Calculated properties

Compound & Symmetry & Case & Functional & Bulk modulus B$_{0}$ [GPa] & expt. \\
\hline
Pt$_{2}$Ir$_{3}$Al$_{5}$ & #123 & - & MACE-MPA-0 (machine-learned potential) & 242 & - \\
alpha-quartz GeO2 & P3121 & - & PET-MAD-S 1.6 (machine-learned potential) & 39 & bulk modulus 35 GPa (quartz) \\
trinickel aluminide & #139 & - & HSE03 & 191 & Ni3Al (Pm-3m): bulk modulus 173.9 GPa (single crystal) \\
Ga2AlB2As5 & R3m & R3m order with 30% unlike pairs & SevenNet-0 (machine-learned potential) & 72 & - \\
Sc$_{2}$AgGa$_{2}$ & #127 & - & HISS & 89 & - \\
zirconium diselenide & #166 & - & vdW-DF2 & 27 & - \\
MoCo7 & P-6m2 & - & PBEsol & 260 & - \\
Cd2GePbP4 & I-4 & - & SevenNet-0 (machine-learned potential) & 48 & - \\
TaSn$_{3}$SSe$_{7}$ & #156 & - & rVV10 & 36 & - \\
Ba$_{2}$BiI & #166 & - & r2SCAN & 21 & - \\
BaSr$_{2}$O$_{3}$ & #15 & - & rigid-ion Morse (force field) & 68 & - \\
CoCu & C2 & - & SevenNet-0 (machine-learned potential) & 164 & - \\
B$_{4}$P$_{2}$BiSb & #156 & - & PET-OMAD-S (machine-learned potential) & 121 & - \\
Ba2HgMoO6 & Fm-3m & - & MACE-MPA-0 (machine-learned potential) & 104 & - \\
Zn$_{3}$Mg$_{2}$S$_{4}$Se & #119 & - & SevenNet-l3i5+D3(BJ) (machine-learned potential) & 68 & - \\
Co2As & I4/mmm & - & r2SCAN & 201 & - \\
Cu3Au-type VPt$_{3}$ & - & - & r2SCAN & 251 & - \\
Ni$_{2}$AuAgPb$_{4}$ & #10 & - & PBEsol & 81 & - \\
BaSrTa$_{2}$O$_{6}$ & #123 & - & MACE-MPA-0 (machine-learned potential) & 171 & - \\
Pd$_{2}$Ni & #164 & - & PBEsol & 204 & - \\
La$_{4}$RhLi$_{2}$In & #166 & - & MACE-MPA-0 (machine-learned potential) & 33 & - \\
MgCd3S2Se2 & R3m & - & SevenNet-l3i5 (machine-learned potential) & 48 & - \\
Re$_{2}$Sn$_{2}$S$_{7}$Se & #156 & - & r2SCAN+rVV10 & 33 & - \\
Na$_{2}$TlBr$_{3}$ & #71 & - & PET-OMat-S (machine-learned potential) & 17 & - \\
KSbSe$_{2}$ & #127 & - & SevenNet-0 (machine-learned potential) & 15 & - \\
Y$_{2}$ZnN & #63 & - & PET-OMat-S (machine-learned potential) & 82 & - \\
MoCoIrGe & #216 & - & PET-OMat-S (machine-learned potential) & 239 & - \\
CdTe2O5 & C2/c & - & SevenNet-l3i5+D3(BJ) (machine-learned potential) & 53 & - \\
Sr2VInAl2S8 & P-42m & - & PBEsol & 37 & - \\
Fe4NiGa2 & R-3m & - & PET-OMat-S (machine-learned potential) & 147 & - \\
CdTiN$_{2}$ & #122 & - & PBEsol & 150 & - \\
TaPd$_{8}$ & #139 & - & HSE06 & 190 & - \\